Calculated properties

B₄O₅S in P1̄
functional: r2SCAN meta-GGA
high-frequency dielectric constant ε_∞ (r2SCAN): 2.67

Hg dopant in Al₁₂Ga₂₄N₃₆
functional: VASP (PBE+U)
common logarithm of the hole capture coefficient C_h: -9.69 cm³/s
temperature of the DLTS peak maximum: 530 K
radiative capture coefficient C_n: 0.329 10⁻¹³ cm³/s

NiAs-type BiPt
functional: r2SCAN+rVV10
mean atomic volume: 22.7 Å^3/atom
experiment: volume = 22.13 Å³/atom (diffraction)

Ni₂ZrSi₂ in I4/mmm
functional: DFT-LDA
spin-fluctuation repulsion μ_s: 0.13

CoLa₂ in Pnnm
functional: DFT (PBE)
mean atomic volume: 30.4 Å^3/atom

LuO(OH) in Pmn21
functional: r2SCAN meta-GGA
donor level depth E_C − E_D (hydrogenic model): 61.17 meV
effective Bohr radius of a hydrogenic donor: 10.1 Å
static dielectric constant for point-charge screening: 11.6

Ir₂GeTe in P3m1
functional: r2SCAN meta-GGA
mean atomic volume: 21.3 Å^3/atom

rock-salt HgTe in Fm3̄m, (111) facet
functional: DFT (PBE)
remark: perhaps lowered by a distortion
E_surf: 0.13 J m⁻²

GaAs grown in a hydrogen ambient (10^−2 bar, 1000 °C, anion share 0.4) with Zn at a doping level of 10^17.6 cm⁻³ and given a post-growth anneal at 500 °C
functional: VASP (PBEsol with hybrid band edges)
log10 of the free hole concentration p in cm⁻³: 17.55
log₁₀ of the solubility C_sol in cm⁻³: 20.13
thermodynamic supersaturation: -1.26 eV

HfCd in P4/nmm
functional: r2SCAN meta-GGA
crystallographic density D_x: 11.38 g/cm3
energy above the convex hull of competing phases: -25 meV atom⁻¹
total DOS at the Fermi energy: 0.47 per eV per atom

rock-salt LuS in Fm-3m, (100) surface
functional: DFT (PBE)
E_surf: 0.52 J m⁻²

SiC: 4H-SiC with 1 C, 2 N and 1 P added, and 3 Si removed, structure c01bc8
functional: our DFT code (PBEsol)
ΔE vs. initial structure: -12.14 eV

Cd₃(OH)₆·2H₂O in P1̄
functional: r2SCAN+D4
mean atomic volume: 9.4 Å^3/atom

Re₃K₂Se₆ in C2/c
functional: HSE06 hybrid DFT
calculated band gap E_g: 1.95 eV

Bi₃ThLa₂ in I4/mmm
functional: r2SCAN+rVV10
mean atomic volume: 35.3 Å^3/atom

GaSe co-doped with 10^17.3 cm⁻³ Cd and 10^19.5 cm⁻³ Te and grown at 750 °C with an anion share of 1
functional: HSE06 defect energies in mass-action equilibrium
log10 of the free hole concentration p in cm⁻³: 15.97
decimal logarithm of the compensation charge density in cm⁻³: 14.39

ThCuTlSe₃ in Cmcm, (010) facet
functional: HSE06, with the vacuum from r2SCAN+rVV10
E_vac − E_VBM (HSE06): 4.86 eV
HSE06 electron affinity of the most stable surface: 2.61 eV

GaSb doped to 10^20.4 cm⁻³ with beryllium and grown at 700 °C with the anion chemical potential a fraction 0.5 of the way from the anion-poor to the anion-rich limit
functional: HSE (33% exact exchange) with PBEsol spin-orbit shift
acceptor energy level: 0.0107 eV

SrKPSe₄ in P2₁/m
functional: HSE06 hybrid DFT
calculated band gap E_g: 2.50 eV

W₂ThO₈ in I4/m
functional: rev-vdW-DF2
calculated direct gap E_g^dir: 4.13 eV

Ra3CoScO6 in I4mm
functional: r2SCAN meta-GGA
mean atomic volume: 17.2 Å^3/atom

LiYSi in P-62m
functional: r2SCAN+rVV10
calculated band gap E_g: 0.00 eV

TiN: the TiN(001) surface with 2 Al added and 1 N removed, structure d8bbed
functional: our DFT code (PBEsol)
ΔE vs. initial structure: 0.43 eV

La₂PbF₂ in P3̄m1, (011̄2) facet
functional: r2SCAN meta-GGA
E_surf: 0.57 J m⁻²

NiPb₃F₄ in P4̄3m
functional: r2SCAN+U
crystallographic density D_x: 8.54 g/cm3
energy above the convex hull of competing phases: 552 meV atom⁻¹
total DOS at the Fermi energy: 0.20 per eV per atom

LaCsSe₂ in R3̄m
functional: r2SCAN meta-GGA
high-frequency dielectric constant ε_∞ (r2SCAN): 4.83

SnLa₃S in Pm3̄m, (110) facet
functional: r2SCAN+rVV10
E_surf: 0.69 J m⁻²

SbO₅P in C2/c
functional: r2SCAN+rVV10
heat of formation: -1.99 eV atom⁻¹

ZrGeTe in P4/nmm, spin-restricted
functional: r2SCAN+rVV10
mean atomic volume: 22.8 Å^3/atom
experiment: ZrGeTe (P4/nmm): volume = 21.42 Å³/atom (diffraction)

LiAg2VO4 in Pmn21
functional: r2SCAN meta-GGA
heat of formation: -1.67 eV atom⁻¹

ThCr2Si2-type BaPd2As2 in I4/mmm, no spin
functional: r2SCAN meta-GGA
heat of formation: -0.83 eV atom⁻¹

Cd2P2O7 in C2/m
functional: r2SCAN+rVV10
heat of formation: -2.16 eV atom⁻¹